Calculated properties

At the SevenNet-0 (machine-learned potential) level, an Al substitutional on In in Cd1 In1 Sc6 in P-6m2 (on 1 of 6 sublattice sites) shows a substitution energy E<sub>sub</sub> of 0.2 eV.
At the DFT (r2SCAN) level, a neutral Cu vacancy in Al3 Cu1 in C2/m (supercell of 48 atoms) shows an average DOS within approximately ±0.4 eV of the Fermi level of 0.332 states/eV per atom.
At the DFT (PBE) level, neutral Nb on the Hf site in Hf1 N2 Nb1 in Pmma (supercell of 32 atoms) shows a mean outward relaxation of the nearest neighbours around the defect of -0.023 Å and a largest displacement magnitude among host-lattice atoms of 0.027 Å.
According to DFT (r2SCAN), Al4 As3 Sb1 in P-43m has a ρ of 3.859 g cm⁻³, an average nearest-neighbor distance of 2.499 Å, a lattice parameter a of 5.804 Å, an average distance from As to its 4 nearest neighbors of 2.484 Å and an average distance from Sb to its 4 nearest neighbors of 2.607 Å.
According to r2SCAN+D3(BJ), a free-standing 2D crystal of Ga2 S4 Zn1 in R-3m (layer number N = 1) has a hole effective mass (harmonic mean over directions) of 0.598 m₀.
According to PW91, Cd3HgSe3S in Pm (remark: doubtful: it includes the strain energy of another functional's geometry) has a mixing enthalpy with respect to Pm Cd<sub>3</sub>HgSe<sub>4</sub> and Pm Cd<sub>3</sub>HgS<sub>4</sub> of -0.148 meV atom⁻¹.
At the DFT (LDA) level, neutral Ni on the Te site in Ni1 Te2 in Pa-3 (supercell of 24 atoms) (remark: doubtful) shows a cell spin magnetic moment of 0.000 μ_B and a largest local magnetic moment (spin contribution) of 0.000 μ_B.
According to rev-vdW-DF2, orthorhombic GeSe has an average volume per atom of 23 Å^3/atom. Experimentally, GeSe (Pnma) has a volume of 22.91 Å³/atom (diffraction).
At the DFT (PBEsol) level, the (11-20) surface plane of Ge3 Si1 in R3m (slab thickness 12.0 Å, H-passivated) shows an electron affinity (EA) of 3.5 eV.
At the DFT (PBE) level, Zr3Ti2VC6 in C2/m shows a separation of the closest pair of atoms of 2.172 Å.
According to DFT (PBEsol), Si substituting for C in Mo3Al2C in P4132 (1 in 4) has an average DOS within approximately ±0.4 eV of the Fermi level of 0.629 states/eV per atom.
According to DFT (PBE), a free-standing 2D crystal of S4 V1 W1 has an average DOS within approximately ±0.4 eV of the Fermi level of 0.459 states/eV per atom.
According to DFT (PBE), C8 Si7 Sn1 in F-43m has a calculated width of the largest electronic gap close to E<sub>F</sub> of 1.439 eV and a calculated HOMO-LUMO energy gap ΔE<sub>HL</sub> of 1.439 eV.
According to DFT (PBE), Hg substituting for Al (site 3 of 3) in D023 ZrAl3 in I4/mmm (4.17% Hg) has an average DOS within approximately ±0.4 eV of the Fermi level of 0.276 states/eV per atom.
At the DFT (LDA) level, the (11-20) surface plane of Al2 As5 Ga1 In2 in R3m (8.4 Å thick film) (remark: doubtful: it includes the strain energy of another functional's geometry) shows a surface energy σ of 0.7 J/m^2.
According to PET-OMat-S (machine-learned potential), Ag2 P2 S5 Te1 in Cm (remark: doubtful: the cell and its end members may not have kept one structure) has a mixing enthalpy with respect to C2/m AgPS<sub>3</sub> and C2/m AgPTe<sub>3</sub> of 10.35 meV atom⁻¹.